Nb₄WCN₄ [P3m1], neutral oxygen interstitial (Oᵢ), periodic cell with 40 atoms by r2SCAN -> density of states within about 0.4 eV of the Fermi energy 0.212 states/eV per atom
(100)-oriented TiVO₄ surface [P4̄2₁m], 6.8 Å thin film by r2SCAN -> E_vac − EF 5.6 eV
Pt3Se2S4, sheet by PBE -> IP 6.1 eV
Ta₂O₅ [Cmmm], titanium substitutional on tantalum (Ti_Ta), sublattice concentration 1/8 by LDA+U (remark: doubtful) -> total spin magnetic moment of the cell 0.105 μ_B, maximum local spin moment 0.014 μ_B
NbNBr [P3m1] by PBE+D3(BJ) -> volume 17 Å³ per atom
(112̄0)-oriented MnZn₄Se₅ surface [R3m], 4.1 Å thin film by PBE -> calculated band gap Eg 1.2 eV
ZnSiN2 [R3m] by PET-MAD-S 1.6 (machine-learned potential) -> elastic stiffness coefficient c44 81.86 GPa
Al₃As₂P [Imm2] by PET-OMat-S (machine-learned potential) -> highest Γ-point phonon frequency of the simulation cell 409.3 cm-1
CuSn4 [Ccce], (110) surface, 5.6 Å film by MACE-MPA-0 (machine-learned potential) -> surface energy γ 0.3 J/m²
AgCdSb [F-43m], S substituting for Sb, 1 in 8 by PBEsol -> density of states within about 0.4 eV of the Fermi energy 0.326 states/eV per atom
CdHgSTe [P3m1], (0001) biaxial strain ε∥ = +0.8%, ordered-cell indexing by HSEsol -> calculated max. energy gap near EF 0.207 eV, calculated occupied-unoccupied gap 0.207 eV
TiCoCuAl [Pmm2] by PBEsol -> ΔEf -0.2 eV atom⁻¹
(010)-oriented TaTiO₄ surface [Cmmm], 6.8 Å thin film by MACE-MPA-0 (machine-learned potential) -> surface energy γ 0.4 J/m²
KCu₃S₂ [C2/m], neutral sulfur antisite on the copper site (S_Cu) (10-fold site), supercell size: 36 atoms, reference: pure elements by TPSS (remark: doubtful: it includes the strain energy of another functional's geometry) -> energy of formation 1.5 eV
BAs [P3m1], sheet, 4 layers by rev-vdW-DF2 (remark: doubtful) -> CBM depth below vacuum 4.4 eV
WMoTe₄ [Pmma], freestanding sheet, 1 monolayer by rev-vdW-DF2 -> CBM depth below vacuum 3.9 eV
Hf₃SnSe₈ [P3̄m1], freestanding sheet, 2L by PBE+D3(BJ) -> E_vac − EF 5.7 eV
(100)-oriented RuCoSi₂ surface [P2₁], 9.1 Å thin film by PET-OMat-S (machine-learned potential) -> surface energy γ 2.4 J/m²
(010)-oriented TaMo surface [Cmmm], 9.3 Å thin film by MACE-MPA-0 (machine-learned potential) -> surface energy γ 2.7 J/m²
W2Mo2SeTe7 [P3m1], In substituting for Mo (site 2 of 2), 1 in 6 by rev-vdW-DF2 -> a 3.533 angstrom, unit-cell parameter c 28.04 angstrom, average nearest-neighbor distance at the 6-coordinate dopant site 2.957 angstrom, atomic volume change ΔΩ/Ω0 2.018 %
SnGe₄STe₄ [Cm] by PET-OMat-S (machine-learned potential) -> volume 28 Å³ per atom
HfZrMo₄ [F4̄3m], scandium substitutional on zirconium (Sc_Zr), sublattice concentration 1/4 by optB88-vdW (remark: doubtful: it includes the strain energy of another functional's geometry) -> substitutional energy 0.3 eV
Al₄As₂S₃ [P6̄m2] by PBE -> ΔEf -0.5 eV atom⁻¹
MnNiAl₂ [P4/mmm] by LDA -> magnetic moment per atom 0.5 μB/atom [experiment: Ni0.5Mn0.5Al (alloy, Pm-3m): saturation moment per atom = 0.385 μB (4 K, vibrating sample magnetometry)]